Computed values

DFT-PBEsol gives RuIr$_2$ (I4/mmm) (at the lattice parameters of RuPt$_2$) a phonon-limited basal-plane resistivity at room temperature of 7.668 uOhm cm, a phonon-induced electrical resistivity in the c direction at room temperature of 10.02 uOhm cm, an EPC constant λ of 0.503 and an electron mean free path at room temperature of 6.255 nm.

DFT (LDA) predicts that Sr2Ag6AlGa3 (P-6m2) (remark: doubtful: it includes the strain energy of another functional's geometry) has a ΔH$_f$ of -0.26 eV atom⁻¹.

DFT-PBEsol predicts that ScTaAg (P4/nmm) (remark: without LO-TO splitting) has a highest phonon wavenumber at q = 0 (without LO–TO splitting) of 237 1/cm.

DFT-HSE06 gives BaY (Pmmn) (remark: doubtful: it includes the strain energy of another functional's geometry) a ΔH$_f$ of 0.32 eV atom⁻¹.

In the lab, unstrained MnAlGe (P4/nmm) shows a = 3.914 Å. In the lab, unstrained MnAlGe (tetragonal, P4/nmm) shows a density of 5.65 g/cm³. DFT-r2SCAN predicts that Cu2Sb-type manganese aluminum germanide (P4/nmm) (-2% axial strain in the [001] direction) has a cell parameter a of 3.879 Å, a lattice parameter c of 5.858 Å, a ρ of 5.824 g/cm^3, a mean nearest-neighbor separation of 2.492 Å, a smallest first-neighbour distance of manganese of 2.544 Å and a maximum first-shell Mn–neighbour separation r$_{max}$ of 2.743 Å.

DFT-PBEsol gives Al4BP5 (R3m) (on the lattice of Al4BAs5) a theoretical bandgap of 0.79 eV.

As measured, BN (P63/mmc) has a = 2.504, c = 6.666 Å (hexagonal (h-BN)). r²SCAN+rVV10 gives h-boron nitride (P6$_3$/mmc) (remark: doubtful) a lattice parameter c of 6.525 Å.

Experiment gives In0.5Al0.5N (alloy, wurtzite, P63mc) an optical gap of 2.56 eV (film, sputtered on sapphire, degenerate n-type 10^20-10^21 cm-3, Burstein-Moss shifted). DSH gives ordered In$_{0.5}$Al$_{0.5}$N (R$\bar{3}$m) ((0001) plane strained biaxially by +1.2%) a theoretical bandgap of 2.90 eV.

DFT-r2SCAN gives PtNi2 (Cmcm) a net spin moment of 0.65 μ_B/atom.

PET-OMat-S (machine-learned potential) predicts that AgCuMnSiTe$_4$ (I$\bar{4}$) has a K$_0$ of 45 GPa.

In experiments on SiC (3-layer polytype, F-43m), the highest zone-centre phonon is 795 cm⁻¹ (Raman). DFT-r2SCAN predicts that moissanite-6H (carborundum) (remark: without LO-TO splitting) has a highest phonon wavenumber at q = 0 (without LO–TO splitting) of 954 1/cm.

DFT-HSE06 predicts that TiAg (P$\bar{6}$m2) (superlattice with 1/1 periodicity) has a density of states N(E) averaged over approximately E$_F$ ± 0.4 eV of 0.937 states/eV per atom.

HSE03+SOC gives LaSc2Zn (P4mm) a density of states N(E) averaged over approximately E$_F$ ± 0.2 eV of 1.282 states/eV per atom and a mean magnitude of the group velocity on the Fermi surface of 1.808 10⁵ m/s.

MACE-MPA-0 (machine-learned potential) predicts that SnCo3Ge2 (P6/mmm) has a lowest Γ-point phonon frequency excluding acoustic modes (imaginary reported as negative) of 78.18 1/cm.

vdW-DF predicts that Ta$_4$WC$_2$N$_3$ (P3m1) has an average volume per atom of 11.3 Å³ per atom.

PET-OMAD-S (machine-learned potential) predicts that ordered Ga$_{0.75}$Al$_{0.25}$As$_{0.25}$Sb$_{0.5}$P$_{0.25}$ (Pm) has a lowest Γ-point phonon frequency excluding acoustic modes (imaginary reported as negative) of 51.03 1/cm.

DFT-PBEsol predicts that ordered Mg$_{0.25}$Cd$_{0.75}$Se (P3m1) has a theoretical bandgap of 0.87 eV.

DFT-r2SCAN predicts that manganese fluorotitanate (R$\bar{3}$) (at the lattice parameters of MnNiF$_6$) has a mean nearest-neighbor separation of 1.887 Å and a ⟨d⟩ from the Ti site to its 6 NNs of 1.863 Å.

DFT-PBEsol predicts that Cu$_3$In$_2$Ge (P6/mmm) (at the lattice parameters of Ni$_3$In$_2$Ge) has a lowest Γ-point phonon frequency excluding acoustic modes (imaginary reported as negative) of 56.29 1/cm.

DFT-HSE06 predicts that TaMo$_5$ (P$\bar{3}$m1) has a theoretical bandgap of 0.00 eV.

DFT-r2SCAN gives ordered In$_{0.5}$Ga$_{0.25}$Al$_{0.25}$As (P$\bar{4}$m2) a ΔH$_f$ of -0.44 eV atom⁻¹.

DFT-r2SCAN predicts that BaZn2GaSn (I4mm) has an average volume per atom of 23.8 Å³ per atom.

Experimentally, unstrained Li3TaO4 (alloy, Fm-3m) has a band gap of 4.65 eV. DFT-HSE06 gives Li3TaO4 (C2/m) (-1% biaxial strain in the (001) plane) a theoretical bandgap of 3.71 eV.

DFT-r2SCAN gives Ga₂MoVHf₂ (#115) a cell parameter a of 3.715 Å, a lattice parameter c of 7.378 Å, a ρ of 10.49 g/cm^3 and a mean nearest-neighbor separation of 2.671 Å.